formula; space group; system; method; result; experiment
cristobalite-like boron phosphate; -; -; PET-OMAD-S+D3(BJ) (machine-learned potential); "mean lattice thermal conductivity at 300 K 49.05 W/(m K); lattice thermal conductivity across the c axis at 300 K 51.86 W/(m K); lattice thermal conductivity along the c axis at 300 K 43.45 W/(m K); mean lattice thermal conductivity at 300 K with a single isotope of each element 49.29 W/(m K)"; -
cubic C (carbon); Fd-3m, cubic; at p = 20 GPa; PET-OMAD-S (machine-learned potential); "mean lattice thermal conductivity at 300 K 2390 W/(m K); mean lattice thermal conductivity at 300 K with a single isotope of each element 3104 W/(m K)"; C (diamond, Fd-3m) at ambient pressure: thermal conductivity = 2000 W/(m K) (type I)
B1 lead(II) selenide; -; -; DFT (PBEsol); "mean lattice thermal conductivity at 300 K 1.960 W/(m K); mean lattice thermal conductivity at 300 K with a single isotope of each element 1.969 W/(m K)"; thermal conductivity = 1.7 W/(m K) (cubic, single crystal, 300 K)
LiMgN; F-43m; -; PET-OMat-S (machine-learned potential); "mean lattice thermal conductivity at 300 K 19.45 W/(m K); mean lattice thermal conductivity at 300 K with a single isotope of each element 20.23 W/(m K)"; -
B1 strontium telluride; -; at p = 2 GPa; DFT (PBEsol); "mean lattice thermal conductivity at 300 K 12.56 W/(m K); mean lattice thermal conductivity at 300 K with a single isotope of each element 12.96 W/(m K)"; -
zinc-blende BP; F-43m; -; PET-OMAD-S (machine-learned potential); "mean lattice thermal conductivity at 300 K 443.7 W/(m K); mean lattice thermal conductivity at 300 K with a single isotope of each element 492.6 W/(m K)"; thermal conductivity = 490 W/(m K) (295 K, time-domain thermoreflectance)
GeSiC2; P-4m2; -; PET-MAD-S 1.6+D3(BJ) (machine-learned potential); "mean lattice thermal conductivity at 300 K 220.9 W/(m K); lattice thermal conductivity across the c axis at 300 K 229.4 W/(m K); lattice thermal conductivity along the c axis at 300 K 203.9 W/(m K); mean lattice thermal conductivity at 300 K with a single isotope of each element 356.3 W/(m K)"; -
rock-salt barium sulphide; -; -; DFT (PBEsol); "mean lattice thermal conductivity at 300 K 7.293 W/(m K); mean lattice thermal conductivity at 300 K with a single isotope of each element 7.330 W/(m K)"; -